{"compound": "Na3LiH4", "space_group": "Pm-3m", "method": "GW (G₀W₀@PBE)", "calculated band gap [eV]": 5.72}
{"compound": "OsGa3", "space_group": "P42/mnm", "system": "(001) surface, 13.5 Å film", "method": "vdW-DF2", "calculated band gap [eV]": 0.00}
{"compound": "HfZrSSe2Te", "system": "sheet", "method": "HSEsol", "calculated band gap [eV]": 0.66}
{"compound": "Ag1 F6 Ti1 Tl2", "space_group": "Fm3̄m", "method": "r2SCAN", "calculated band gap [eV]": 0.00}
{"compound": "Al1 Ga1 Sb2", "space_group": "R3m", "method": "r2SCAN", "calculated band gap [eV]": 0.51}
{"compound": "S1 Se3 Ta2", "space_group": "R3m", "system": "two-dimensional crystal, 1 layer", "method": "LDA", "calculated band gap [eV]": 0.00}
{"compound": "O6 Sr2 Ti1 Zr1", "space_group": "Fm3̄m", "method": "PBEsol", "calculated band gap [eV]": 2.41}
{"compound": "rutile-type SiO₂", "method": "PBEsol", "calculated band gap [eV]": 5.17, "measured": "optical gap = 8.75 eV (single crystal, 290 K, optical absorption threshold)"}
{"compound": "Cd1 Te1", "system": "thin (110)-oriented layer, about 9 Å thick, with S for the outermost Te", "method": "HSE06@PBE", "calculated band gap [eV]": 1.69}
{"compound": "Ni1 Pt1 Ru2", "space_group": "C2/m", "method": "PBEsol", "calculated band gap [eV]": 0.00}
{"compound": "Ge1 O4 Si1(100)", "space_group": "P4̄2₁m", "system": "6.5 Å film", "method": "HSEsol", "calculated band gap [eV]": 4.83}
{"compound": "Ag1 Cd1", "space_group": "R3̄m", "method": "PBEsol", "calculated band gap [eV]": 0.00, "measured": "Ag1 Cd1 (Pm-3m): band gap = 0 eV (metallic, no gap)"}
{"compound": "Ge1 Hf1 N8 Sn4", "space_group": "Pm", "method": "HSE06", "calculated band gap [eV]": 1.55}
{"compound": "Ga1 O3 Y1", "space_group": "R32", "method": "HSEsol", "calculated band gap [eV]": 4.85}
{"compound": "Sr2AgAuBi2", "space_group": "P-6m2", "method": "PBE+D4", "calculated band gap [eV]": 0.00}
{"compound": "Cr1 P2 V1(010)", "space_group": "Imm2", "system": "9.4 Å film", "method": "PBE", "remark": "doubtful", "calculated band gap [eV]": 0.00}